First-principles data

Crystal; Symmetry; System; Functional; Result; measured
MoTlCl6; Fm-3m; -; WC; ΔE_f -0.91 eV/atom; -
langasite-type Ga5La3O14Sn; -; -; HSE06 hybrid DFT; "a 8.281 Å; unit-cell parameter c 5.163 Å; ρ_calc 6.000 g/cc; average nearest-neighbour interatomic distance 1.925 Å; smallest first-neighbour distance of gallium 1.804 Å; largest Ga–ligand distance in the first coordination shell 1.868 Å"; a = 8.251, c = 5.146 Å (structure refinement)
C14H22CuN4; P-1; pressurized to 1 GPa; r2SCAN+D3(BJ); magnetization M 0.02 μ_B/atom; -
WCo2Pt; I-4m2; spins alternating (100) planes; r2SCAN meta-GGA; magnetization M 0.00 μ_B/atom; -